r2SCAN meta-GGA gives Ce3Si [Pm-3m] a volume of 24.6 Å³ per atom.
r2SCAN+U gives AcBi2NiNpO9 [P21] an energy of formation of -2.24 eV per atom.
r2SCAN meta-GGA predicts that LiAg3F6 [R-3] (remark: the magnetic order is undecided) has a net moment of 0.20 μB per atom.
r2SCAN+rVV10 predicts that Cr2OCl2 [C2/m] has a computed least direct gap of 1.68 eV.
DFT (PBEsol) gives ScNi2Al3 [P6/mmm] (compare: mixture) a volume in PBEsol of 14.66 Å³ per atom and a formation energy in PBEsol of -0.628 eV per atom.
r2SCAN meta-GGA predicts that Cs3BaF5 [P2/m] has a net moment of 0.00 μB per atom.
r2SCAN meta-GGA predicts that Rh8Zn5Te5 [I4/m] has a density of 9.83 g/cm³, an energy above competing phases of 256 meV/atom, a cohesive energy of 3.64 eV/atom and a states at Fermi level of 0.45 per eV per atom.
DFT (PBE) predicts that LiSr2MnH6 [Fm-3m] has a net moment of 0.00 μB per atom.
r2SCAN meta-GGA predicts that Ta2OsAl [Fm-3m] has an energy of formation of -0.07 eV per atom.
r2SCAN+U predicts that NaCrO2(SO4) [Ama2] has a largest atomic moment of 0.70 μB, a magnetisation of 0.00 T and a lead of parallel spins over the best other order of -85.9 meV per magnetic atom.
r2SCAN+U predicts that Mg3Ni2Ga2O8 [C2/m] has a volume of 9.7 Å³ per atom.
r2SCAN+rVV10 gives HfBrCl [C2/m] a net moment of 0.00 μB per atom.
r2SCAN+rVV10 predicts that PtBi2 [P31m] has a volume of 26.0 Å³ per atom. Experiment gives PtBi2 (Pa-3) a volume of 25.08 Å³/atom (diffraction).
r2SCAN+rVV10 gives YBC2N2 [R-3m] a net moment of 0.00 μB per atom.
DFT (PBE) gives K2MoO4 [C2/m] (ISPIN = 1) a volume of 19.1 Å³ per atom. Experimentally, K2MoO4 (C2/m) has a volume of 18.21 Å³/atom (diffraction).
r2SCAN+rVV10 gives RbSb2O5F [I-4m2] a density of 5.21 g/cm³, an energy above competing phases of 6 meV/atom and a cohesive energy of 4.28 eV/atom.